PBE+D3(BJ) gives MoTaS$_{3}$Se (P3m1, trigonal) an energy of formation of -1.0 eV/atom.

PBE predicts that Na3NbO8 (I-42m) (+1% biaxial strain in the (001) plane) (remark: doubtful) has a hole mass (harmonic mean over directions) of 5.851 m_e.

LAK gives Sn$_{2}$CuAu (P$\bar{3}$m1, trigonal) (ε_[0001] = -3%, uniaxial) a density of states within about 0.2 eV of the Fermi level of 0.280 states/eV per atom and a mean Fermi velocity of 12.36 10⁵ m/s.

HSE06@PBE predicts that Zr$_{2}$HfSr$_{3}$O$_{9}$ (P4/mmm, tetragonal) (ε_[001] = -1%, uniaxial) has a computed smallest direct gap of 5.576 eV.

r2SCAN+D4 predicts that Bi2S3 (R-3m) (-0.75% biaxial strain in the (0001) plane) has a computed smallest direct gap of 1.097 eV. As measured, Bi2S3 (Pnma) has a smallest direct gap of 1.7 eV (electrodeposited film).

PBEsol predicts that NbP (I4$_{1}$md, tetragonal) ((100)-plane biaxial strain: +1.5%) has a lowest optical phonon at the zone centre (negative if imaginary) of 182.1 cm⁻¹.

SevenNet-0 (machine-learned potential) predicts that Hf$_{2}$SrCaO$_{6}$ (P4/mmm, tetragonal) (remark: without LO-TO splitting) has a top optical phonon of 836 cm-1.

mBJ predicts that Ga$_{2}$InAs$_{3}$ (Pm, monoclinic) (Pm site ordering, fraction of unlike pairs = 44%) has a computed band gap of 1.0 eV.

LDA gives beta-WP$_{2}$ (ε_[100] = +1.2%, uniaxial) a density of states within about 0.2 eV of the Fermi level of 0.185 states/eV per atom, an energy relative to the unstrained cell of 1.775 meV/atom and a uniaxial stress, positive in tension of 3.542 GPa.

r²SCAN gives SnSi$_{2}$CGe$_{2}$ (P3m1, trigonal) ((0001) biaxial strain, ε$_{∥}$ = +2%, ε$_{⊥}$ = 0) an energy relative to the unstrained cell of 11.07 meV/atom and a mean in-plane stress, positive in tension of 4.346 GPa.

r²SCAN predicts that a freestanding sheet of ordered W$_{0.5}$Mo$_{0.5}$S$_{2}$ (biaxially strained in plane by +1%) has an ionization energy of 5.9 eV.

LDA predicts that YLaO$_{3}$ (Cm, monoclinic) ((001)-plane biaxial strain: +1%) has a longest distance from O to its first shell of neighbours of 2.617 Å and a strain normal to the (001) plane of -0.801 %.

PBE gives Zr$_{2}$SnBaO$_{6}$ (P4/mmm, tetragonal) a volume of 15 Å³/atom.

PBE+U gives Pb$_{4}$V$_{4}$O$_{13}$ (P1, triclinic) a largest spin moment on one atom of 1.000 μB.

PBE gives A15 Mo3Si (Pm-3n) a lattice constant a of 4.903 Å, a density of 8.901 g/cm³, a mean distance to the nearest neighbour of 2.524 Å, a shortest distance from Mo to its first shell of neighbours of 2.452 Å and a longest distance from Mo to its first shell of neighbours of 3.003 Å. In the lab, Mo3Si (Pm-3n) shows a = 4.889 Å (β-W type) and a density of 8.97 g/cm³ (A15, X-ray).

PET-OMat-S (machine-learned potential) predicts that ordered Cd$_{0.5}$Hg$_{0.5}$O (P3m1, trigonal) has a volume of 18 Å³/atom. In experiments on Cd0.5Hg0.5O (C2/m), the volume is 15.04 Å³/atom (diffraction).